{"formula": "Ca2CuNi3Si2", "sg": "P3m1, trigonal", "xc": "HISS", "D(E) averaged from about 0.4 eV below to about 0.4 eV above EF [states/eV per atom]": 0.354}
{"formula": "Ag4Rb2S3", "sg": "C2/m, monoclinic", "case": "Pb_Ag (8-fold site), 12.5% Pb", "xc": "r2SCAN", "a-axis lattice constant [angstrom]": 18.36, "lattice parameter b [angstrom]": 4.254, "length of lattice vector c [angstrom]": 12.45, "mean dopant–neighbour distance over the 8 closest atoms [angstrom]": 3.038, "atomic volume change ΔΩ/Ω0 [%]": 4.814}
{"formula": "AgAlSe2", "sg": "P-4m2, tetragonal", "xc": "r2SCAN", "a-axis lattice constant [angstrom]": 3.940, "length of lattice vector c [angstrom]": 6.336}
{"formula": "CoFe2Pd", "sg": "P4/mmm, tetragonal", "xc": "LDA", "D(E) averaged from about 0.4 eV below to about 0.4 eV above EF [states/eV per atom]": 0.986, "DOS spin polarization near EF [%]": -57.68, "maximum atom-resolved spin moment [μ_B]": 2.854}
{"formula": "InRh7", "sg": "Fm-3m, cubic", "case": "Cd_In, 1 in 4", "xc": "LDA", "remark": "doubtful: it includes the strain energy of another functional's geometry", "substitution energy [eV]": 0.94}
{"formula": "FTi", "case": "Br_F in a sheet, 1 in 18", "xc": "r2SCAN+SOC", "E_vac − EF [eV]": 4.05}
{"formula": "ZnSnO3", "sg": "Pnma", "xc": "MACE-MPA-0 (machine-learned potential)", "cell volume per atom [Å3/atom]": 11.5}
{"formula": "CoGeMgRu", "sg": "F-43m, cubic", "case": "(110) slab, 6.3 Å film", "xc": "PBEsol+SOC", "D(E) averaged from about 0.2 eV below to about 0.2 eV above EF [states/eV per atom]": 1.129, "maximum atom-resolved spin moment [μ_B]": 0.854, "largest single-atom μ_orb (magnitude) [μ_B]": 0.111}
{"formula": "Cd8Se5Te3", "sg": "Pm", "case": "P substituting for Se (site 1 of 5), 1 in 10", "xc": "PET-OMAD-S (machine-learned potential)", "substitution energy [eV]": 1.56}
{"formula": "Ag2Pd", "sg": "Pnma, orthorhombic", "case": "(001) slab, 18.1 Å film", "xc": "EAM (force field)", "surface formation energy [J m⁻²]": 1.15}
{"formula": "Si3Ti5", "sg": "P6_3/mcm, hexagonal", "case": "Fe_Ti (15-fold site), 1 in 20", "xc": "HSEsol", "D(E) averaged from about 0.4 eV below to about 0.4 eV above EF [states/eV per atom]": 0.391, "DOS spin polarization near EF [%]": 3.64, "net μ_spin per cell [μ_B]": 3.624, "maximum atom-resolved spin moment [μ_B]": 3.025}
{"formula": "CSi7Sn2", "sg": "R3m, rhombohedral", "case": "(11-20) slab, 3.8 Å film", "xc": "LDA", "E_vac − EF [eV]": 4.75}
{"formula": "NbFe2In", "sg": "Fm-3m", "xc": "HSE06", "remark": "doubtful: a missing or small moment may come from starting with too little spin, or none", "calculated band gap [eV]": 1.38}
{"formula": "GaIn3La3", "sg": "P-1, triclinic", "case": "N_i^0, 28-atom cell, from the pure elements", "xc": "LDA", "remark": "doubtful: it includes the strain energy of another functional's geometry", "defect formation enthalpy ΔHf [eV]": -2.19}
{"formula": "Hf5SSe8Te", "sg": "Cm, monoclinic", "case": "sheet, 2 layers", "xc": "HSE03", "conduction band minimum below the vacuum level [eV]": 4.91}
{"formula": "Mo2C", "sg": "Pbcn", "xc": "PBEsol", "D(E) averaged from about 0.4 eV below to about 0.4 eV above EF [states/eV per atom]": 0.563}
{"formula": "AgCu5Ti4", "sg": "Cmmm, orthorhombic", "xc": "r2SCAN", "calculated band gap [eV]": 0.00}
{"formula": "AlCuMg14", "sg": "P-6m2, hexagonal", "xc": "SG4", "D(E) averaged from about 0.4 eV below to about 0.4 eV above EF [states/eV per atom]": 0.352}
{"formula": "CuNiRu2", "sg": "P2/m, monoclinic", "xc": "rev-vdW-DF2", "D(E) averaged from about 0.4 eV below to about 0.4 eV above EF [states/eV per atom]": 1.242}
{"formula": "NiPdSb", "sg": "F-43m, cubic", "case": "(110) slab, 6.2 Å film", "xc": "HSE06", "remark": "doubtful: it includes the strain energy of another functional's geometry", "surface formation energy [J m⁻²]": 1.07}
{"formula": "GaHfPt6", "sg": "P4/mmm, tetragonal", "case": "N_i^0, 32-atom cell, from the pure elements", "xc": "PET-MAD-S 1.6 (machine-learned potential)", "defect formation enthalpy ΔHf [eV]": 2.23}
{"formula": "C2CuN3", "sg": "Cmcm, orthorhombic", "case": "Al_C, 1 in 12", "xc": "HSE06+D3", "a-axis lattice constant [angstrom]": 3.724, "lattice parameter b [angstrom]": 6.139, "length of lattice vector c [angstrom]": 15.70, "mean dopant–neighbour distance over the 2 closest atoms [angstrom]": 1.746, "atomic volume change ΔΩ/Ω0 [%]": 2.969}
{"formula": "kotulskite (PdTe)", "sg": "P6_3/mmc, hexagonal", "case": "(11-20) slab, 12.5 Å film", "xc": "HSE06", "E_vac − EF [eV]": 4.82}
{"formula": "Heusler Co2MnSn", "case": "Ge_Co, 12.5% Ge", "xc": "PBEsol", "a-axis lattice constant [angstrom]": 5.986, "mean dopant–neighbour distance over the 8 closest atoms [angstrom]": 2.642, "atomic volume change ΔΩ/Ω0 [%]": 4.436}
{"formula": "CrPd5Te", "sg": "P4/mmm, tetragonal", "case": "P_Te, 1 in 4", "xc": "PBEsol+DMFT", "remark": "not the ground state", "largest lasting magnetic moment of any d shell in the paramagnetic regime [μ_B]": 4.522, "largest instantaneous d-electron local moment [μ_B]": 4.584}
{"formula": "low-temperature orthorhombic La2NiO4", "case": "Pb_La, 12.5% Pb", "xc": "HSE06", "remark": "doubtful", "net μ_spin per cell [μ_B]": 7, "maximum atom-resolved spin moment [μ_B]": 1.588}
{"formula": "Mo3TaTi2", "sg": "P4mm, tetragonal", "case": "(110) slab, 8.9 Å film", "xc": "PBEsol", "D(E) averaged from about 0.2 eV below to about 0.2 eV above EF [states/eV per atom]": 1.014}
{"formula": "Ba2BiO6Ta", "sg": "C2/m, monoclinic", "case": "vanadium dopant on a Bi site, 1 in 4", "observed": "Ba2BiO6Ta (R-3): band gap 3.2 eV (film, 40 nm, optical absorption)", "xc": "B3LYP", "calculated maximum gap around the Fermi energy [eV]": 3.017, "calculated E_gap (HOMO-LUMO) [eV]": 3.017, "net μ_spin per cell [μ_B]": 2, "maximum atom-resolved spin moment [μ_B]": 1.641}
{"formula": "GeHgK2Se4", "sg": "I-42m, tetragonal", "xc": "PBEsol", "remark": "without LO-TO splitting", "top zone-centre optical mode [cm^-1]": 264}
{"formula": "Fe3Ni8", "sg": "C2/m", "case": "(110) surface, 9.5 Å film", "xc": "r2SCAN", "E_vac − EF [eV]": 4.25}
{"formula": "Ru4V3Zn", "sg": "R-3m, rhombohedral", "xc": "r2SCAN", "a-axis lattice constant [angstrom]": 4.217, "length of lattice vector c [angstrom]": 20.67, "ρ [g/cm^3]": 9.742, "average nearest-neighbour interatomic distance [angstrom]": 2.544, "minimum distance between any two atoms [angstrom]": 2.516}
{"formula": "Ru2Sn3Ti3", "sg": "P-62m, hexagonal", "case": "Sn_Ru^0, 24-atom cell, from the pure elements", "xc": "PET-OMat-S (machine-learned potential)", "defect formation enthalpy ΔHf [eV]": 1.33}